potassium strontium platinum phosphide (KSrPt2P2) [P-6m2, #187] by r²SCAN => cell volume per atom 22.9 Å^3/atom
thallium cadmium trifluoride [Pm-3m, #221] by r2SCAN+rVV10 => cell volume per atom 16.8 Å^3/atom
silver tantalate [Cmcm, #63] by r2SCAN+rVV10 => cell volume per atom 12.9 Å^3/atom; vs measured: AgTaO3 (R3c): volume = 12.10 Å³/atom (diffraction)
La-In compound La2In [P6_3/mmc, #194] by r²SCAN => cell volume per atom 33.1 Å^3/atom
Ca-Cu-Sn compound CaCu4Sn [F-43m, #216] by r²SCAN => cell volume per atom 15.5 Å^3/atom
rubidium thallium barium oxide (Rb4Tl4BaO5) [I4/m, #87] by r2SCAN+rVV10 => cell volume per atom 25.4 Å^3/atom
lithium praseodymium antimonide (Li2PrSb2) [P-3m1, #164] by r2SCAN+rVV10 => cell volume per atom 27.0 Å^3/atom
barium tantalum oxide (Ba4Ta2O9) [P-3m1, #164] by HSE => cell volume per atom 16.8 Å^3/atom; vs measured: Ba4Ta2O9 (P63/m): volume = 17.83 Å³/atom (diffraction)
lithium metagermanate [Cmc2_1, #36] by r2SCANh => cell volume per atom 10.5 Å^3/atom; vs measured: volume = 10.66 Å³/atom (diffraction)
YMgFe3Co [R3m] by r²SCAN => cell volume per atom 15.2 Å^3/atom
SrLaMgRuO6 [R3, #146] by r²SCAN => cell volume per atom 12.2 Å^3/atom
dimolybdenum pentoxide [Cmmm, #65] by r2SCAN+U => cell volume per atom 13.2 Å^3/atom
cesium iron fluoride (CsFe2F6) [Imma, #74] by HSE => cell volume per atom 16.4 Å^3/atom; vs measured: CsFe2F6 (Pnma): volume = 15.69 Å³/atom (298 K, diffraction)
CoNi [P63/mmc] by r²SCAN => cell volume per atom 10.6 Å^3/atom
NaBa2CmTe4 [I4/mmm] by r²SCAN => cell volume per atom 39.3 Å^3/atom
Sm3CBi [Pm-3m] by r²SCAN => cell volume per atom 25.5 Å^3/atom
NpFeSi2 [Cmcm] by r²SCAN => cell volume per atom 16.9 Å^3/atom
Na-La-Zn-Sn compound NaLaZn2Sn2 [P6_3/mmc, #194] by r²SCAN => cell volume per atom 23.9 Å^3/atom
KMn4AsSe3 [Pm, #6] by r²SCAN => cell volume per atom 27.7 Å^3/atom
Cs2TeF6 [P-3m1, #164] by r²SCAN => cell volume per atom 20.2 Å^3/atom
CuZnBS3 [Cc, #9] by HSEsol => cell volume per atom 15.6 Å^3/atom
magnesium nickel oxide (MgNi5O6) [C2/m, #12] by r2SCAN+U => cell volume per atom 9.2 Å^3/atom
rubidium thallium fluoride (RbTl4F5) [I-4, #82] by PBE0 => cell volume per atom 28.0 Å^3/atom
potassium platinum phosphide (KPt4P) [P4/nbm, #125] by r²SCAN => cell volume per atom 20.1 Å^3/atom